Calculated properties

| formula | space group | system | functional | remark | result | lab value |
|---|---|---|---|---|---|---|
| L21 TaCo2Al | - | - | LDA | - | net magnetic moment μ 0.40 μB/atom | saturation moment per atom 0.375 μB |
| La3Ga2Ge4 | C2/m | (110) slab, 12.0-Å-thick slab | PBEsol | - | density of states N(E) averaged over approximately EF ± 0.2 eV 0.377 states/eV per atom | - |
| TiZrCN | R3m | Se substituting for N, 1 in 7 | PBEsol+DMFT | - | largest screened d-shell local moment in the paramagnetic phase 0.071 Bohr magnetons; max. d-shell μ_inst 1.502 Bohr magnetons | - |
| HfZr3Nb | P-1 | (010) slab, 14.0-Å-thick slab | r2SCAN+SOC | - | work function φ 3.75 eV | - |
| Zr3Fe | Cmcm | (100) slab, 4.9-Å-thick slab | HSE06 | - | net magnetic moment μ 0.19 μB/atom | - |
| MgS2 | Pa-3 | (001) slab, 12.1-Å-thick slab | PET-MAD-S 1.6 (machine-learned potential) | - | E_surf 0.46 J/m2 | - |
| Ti6NbMoC4 | R3m | substitutional Hf impurity at the Ti site (Hf(Ti)) (site 1 of 2), on 1 of 12 sublattice sites | SevenNet-l3i5 (machine-learned potential) | - | substitution energy 0.07 eV | - |
| CeCr2CSi2 | P4/mmm | neutral antisite Cr on the Si sublattice (Cr(Si)), 24-atom simulation cell | r2SCAN | - | density of states N(E) averaged over approximately EF ± 0.4 eV 1.109 states/eV per atom | - |
| VW7 | P4/mmm | neutral interstitial H (H(i)), 32-atom simulation cell | PBEsol | - | density of states N(E) averaged over approximately EF ± 0.4 eV 0.426 states/eV per atom | - |
| CoSb2O6 | P-31m | neutral Sb vacancy, 27-atom cell, from the pure elements | r2SCAN | not the ground state | defect formation energy 8.59 eV | - |
| PtSi3As2 | P1 | substitutional Ga impurity at the Si site (Ga(Si)) (site 1 of 6), on 1 of 18 sublattice sites | r2SCAN+SOC | doubtful: it includes the strain energy of another functional's geometry | substitution energy 0.37 eV | - |
| Au2Ag | Cmcm | (100) slab, 6.1-Å-thick slab | WC | doubtful | density of states N(E) averaged over approximately EF ± 0.2 eV 0.316 states/eV per atom | - |
| AgCu6 | Immm | (100) slab, 5.3-Å-thick slab | HISS | - | density of states N(E) averaged over approximately EF ± 0.2 eV 0.272 states/eV per atom | - |
| InAl2BP4 | R3m | substitutional Si impurity at the Al site (Si(Al)) (site 1 of 2), on 1 of 8 sublattice sites | r2SCAN | - | substitution energy 1.74 eV | - |
| SrRuOsO6 | P312 | substitutional N impurity at the O site (N(O)), doped with 16.7% nitrogen | OFR2 | - | total spin magnetic moment of the cell 1 Bohr magnetons; largest single-site spin moment (m_max) 1.039 Bohr magnetons | - |
| SrSO3 (strontium sulphite) | P21/m | (010) slab, 5.3-Å-thick slab | LDA | - | IP 6.03 eV | - |
| LiSeAsS | Cm | - | MACE-MPA-0 (machine-learned potential) | - | formation energy -0.61 eV/atom | - |
| Rh3Cu3S8 | R-3m | neutral antisite Rh on the Cu sublattice (Rh(Cu)) (4-fold site), 28-site supercell, all Δμ = 0 relative to the elemental phases | r2SCAN | - | defect formation energy -0.23 eV | - |
| ordered AlP0.25As0.75 | I-42m | neutral antisite Al on the P sublattice (Al(P)), 64-atom simulation cell | DD-r2SCANH | doubtful | theoretical max. energy gap near EF 0.570 eV; theoretical E_gap (HOMO-LUMO) 0.570 eV | - |
| ScIrBi | F-43m | neutral antisite Sc on the Ir sublattice (Sc(Ir)), 24-atom simulation cell | r2SCAN | - | mean outward relaxation of the nearest neighbours around the defect 0.176 Å; maximum host-atom displacement 0.316 Å | - |
| Sc3Ru2NiSn3 | P-62m | (10-10) slab, 12.8-Å-thick slab | r2SCAN | - | E_surf 1.63 J/m2 | - |
| Ag2GeTe3 | Cc | (010) slab, 20.0-Å-thick slab | r2SCAN | - | E_surf 0.28 J/m2 | - |
| Ca2AuN | Cmcm | (110) slab, 10.3-Å-thick slab | HSE06+D3(BJ) | - | CBM depth below vacuum 2.41 eV | - |
| Pd3B | Pnma | substitutional Ag impurity at the Pd site (Ag(Pd)) (14-fold site), doped with 8.33% silver | LAK | - | density of states N(E) averaged over approximately EF ± 0.4 eV 0.357 states/eV per atom | - |
| Rb2CaCl2I2 | I4/mmm | - | HSE06 | - | formation energy -2.09 eV/atom | - |
| Mg3Ir2RhSn3 | P-62m | - | r2SCAN | - | density of states N(E) averaged over approximately EF ± 0.4 eV 0.407 states/eV per atom | - |
| Rb5CoTeO2 | P4/mmm | neutral Rb vacancy defect (Vac(Rb)) (10-fold site), 36-site supercell, all Δμ = 0 relative to the elemental phases | r2SCAN+rVV10 | - | defect formation energy 1.21 eV | - |
| Sc3Ir2In3 | P-62m | (10-10) slab, 19.2-Å-thick slab | PBEsol | doubtful | density of states N(E) averaged over approximately EF ± 0.2 eV 0.601 states/eV per atom | - |
| ordered PbS0.625Se0.375 | Pm | neutral Se vacancy defect (Vac(Se)) (site 3 of 3), 32-atom simulation cell | r2SCAN | - | mean outward relaxation of the nearest neighbours around the defect -0.130 Å; maximum host-atom displacement 0.324 Å | - |
| CdSnSe2 | P-1 | - | r2SCAN | - | theoretical E_gap (HOMO-LUMO) 0.000 eV | - |
| Y3Pd12Ag | P4/mmm | neutral Y vacancy defect (Vac(Y)) (site 1 of 2), 32-atom simulation cell | PBEsol | - | density of states N(E) averaged over approximately EF ± 0.4 eV 0.864 states/eV per atom | - |
| zinc-blende indium(III) phosphide | - | substitutional Hf impurity at the In site (Hf(In)), on 1 of 16 sublattice sites | r2SCAN | - | total spin magnetic moment of the cell 0.926 Bohr magnetons; largest single-site spin moment (m_max) 0.382 Bohr magnetons | - |